First-principles data

compound & symmetry & system & experiment & theory & remark & result \\
\hline
C15 LuRh$_2$ & - & based on the r2SCAN crystal structure & - & RPA & - & crystal cohesive energy 5.82 eV/atom \\
L12 Pd$_3$Pb & - & - & formation enthalpy = -118.4 kJ/mol (high-temperature direct synthesis calorimetry) & r2SCAN-L & - & heat of formation -0.29 eV/atom \\
tetragonal Cs$_2$PdSe$_8$ & I4$_1$/acd, tetragonal & - & - & revPBE & - & volume 40.9 Å^3/atom \\
tetragonal ZrAu$_2$ & I4/mmm, tetragonal & - & - & LDA & - & volume 17.8 Å^3/atom \\
monoclinic gold monoselenide & C2/m, monoclinic & - & a = 8.363 Å (powder X-ray diffraction, on the paper's own axes) & AM05 & - & length of lattice vector a 8.865 Å; unit cell dimension b 3.695 Å; lattice constant c 6.307 Å; lattice angle β 105.58 deg \\
calcite-type ferric borate & R-3c, rhombohedral & - & ordered moment = 4.7 μB (for Fe, 77 K) & PBE+U & - & spin moment at the Fe site 3.96 Bohr magnetons \\
zinc-blende mercuric selenide & F-43m, cubic & - & formation enthalpy = -46 kJ/mol (298 K, thermochemical tables) & rev-vdW-DF2 & - & heat of formation -0.14 eV/atom \\
sylvanite (AgAuTe$_4$) & - & - & - & AM05 & the same as without the splitting, since it is a metal in AM05 & highest phonon frequency as q → 0 including the nonanalytic term 170 cm-1 \\
Zn3P2S8 & P-4n2 & - & band gap = 3.12 eV (optical) & r2SCAN+rVV10 & - & calculated minimum direct band gap 2.64 eV \\
defect chalcopyrite HgIn$_2$Te$_4$ & I-4, tetragonal & - & band gap = 0.86 eV (defect chalcopyrite (uncertain), 298 K) & r2SCAN0 & - & calculated band gap E$_g$ 2.17 eV \\
hexagonal perovskite Ba$_5$Nb$_4$O$_{15}$ & - & based on the r2SCAN crystal structure & band gap = 3.91 eV (powder, diffuse reflectance onset) & HSE06 with spin-orbit coupling & - & calculated band gap E$_g$ 4.13 eV \\
covellite CuS & P63/mmc & - & a = 3.792, c = 16.34 Å (covellite) & PBE0 & - & length of lattice vector a 3.803 Å; lattice constant c 16.422 Å \\
monoclinic KSb$_5$S$_8$ & Pc, monoclinic & - & - & HSE06, corrected for spin-orbit coupling & - & heat of formation -0.42 eV/atom \\
NdB6 & Pm-3m & - & C44 = 59 GPa (single crystal, 200 K, ultrasonic) & rev-vdW-DF2 & - & elastic stiffness c33 469 GPa; elastic stiffness c44 67.1 GPa; elastic stiffness c66 67.1 GPa \\
tetragonal BaCuSeF & P4/nmm, tetragonal & based on the r2SCAN crystal structure & band gap = 3.0 eV (P4/nmm, 298 K, bulk, undoped) & PBE0 & - & calculated band gap E$_g$ 3.24 eV \\
rock-salt nickel monoxide & - & - & longitudinal speed of sound = 6.58 km/s (298 K), transverse speed of sound = 3.68 km/s (293 K), Debye temperature = 595 K (NaCl-type, T -> 0 K) & revPBE & - & compressional wave velocity v$_p$ 6.47 km/s; shear-wave speed 3.31 km/s; Θ$_D$ 520 K \\
hexagonal perovskite Ba$_5$Ta$_4$O$_{15}$ & - & - & static permittivity = 28 (powder, microwave resonator) & HSEsol & - & static ε$_r$ 35.2 \\
monoclinic lithium metazirconate & C2/c, monoclinic & - & smallest direct gap = 5.5 eV (powder, UV-vis diffuse reflectance) & revPBE+D3 & - & calculated band gap E$_g$ 3.91 eV \\
monoclinic orthophosphoric acid & P2$_1$/c, monoclinic & - & formation enthalpy = -1279 kJ/mol (298.15 K) & RPBE & it relaxed far from the starting structure & heat of formation -1.40 eV/atom \\
monoclinic nickel thiophosphate & C2/m, monoclinic & r2SCAN+rVV10 optimized structure & band gap = 1.6 eV (monoclinic, approximate) & PBE0 & - & calculated minimum direct band gap 3.74 eV \\
trigonal titanium(II) bromide & P-3m1, trigonal & - & a = 3.629, c = 6.492 Å (CdI2 type) & MS2 & - & length of lattice vector a 3.864 Å; lattice constant c 6.661 Å \\
tetragonal dimanganese antimonide & - & - & a = 4.077, c = 6.543 Å (tetragonal Cu2Sb-type, powder, 300 K, XRD Rietveld refinement) & r2SCAN+D3 & D3 may have made this false & length of lattice vector a 4.173 Å; lattice constant c 6.558 Å \\
orthorhombic GeS & Pnma & - & a = 10.494, b = 3.642, c = 4.305 Å (orthorhombic layered, single crystal, 300 K, single-crystal XRD, on the paper's own axes) & r2SCAN+D3 & D3 may have made this false & length of lattice vector a 10.697 Å; unit cell dimension b 3.598 Å; lattice constant c 4.487 Å \\
FeB-type YNi & - & - & - & r2SCAN+D3 & - & heat of formation -0.37 eV/atom \\
Na2ZnSn2S6 & Fdd2 & - & - & HSEsol & - & heat of formation -0.81 eV/atom \\
YAB (YAl3(BO3)4) & R32 & - & volume = 9.02 Å³/atom (diffraction) & PBE & - & volume 9.2 Å^3/atom \\
cubic Cd$_2$Re$_2$O$_7$ & Fd-3m, cubic & - & Debye temperature = 458 K & revPBE & - & compressional wave velocity v$_p$ 5.49 km/s; shear-wave speed 2.95 km/s; Θ$_D$ 419 K \\
NaBH4 & P42/nmc & - & - & revPBE & - & volume 10.1 Å^3/atom \\
β-UO3 & P21 & - & formation enthalpy = -1220 kJ/mol, or -3.161 eV/atom (β) & HSEsol & - & heat of formation -3.22 eV/atom \\
Zn2SiO4 & R-3 & - & formation enthalpy = -1636.7 kJ/mol (298 K) & SCAN & - & heat of formation -2.26 eV/atom \\
Ni3Ti-type ZrPd$_3$ & - & - & formation enthalpy = -338 kJ/mol & r2SCAN+rVV10 & - & heat of formation -0.85 eV/atom \\
cubic uranium(IV) oxide & Fm-3m, cubic & - & band gap = 2.1 eV & MS2 & - & calculated minimum direct band gap 0.71 eV \\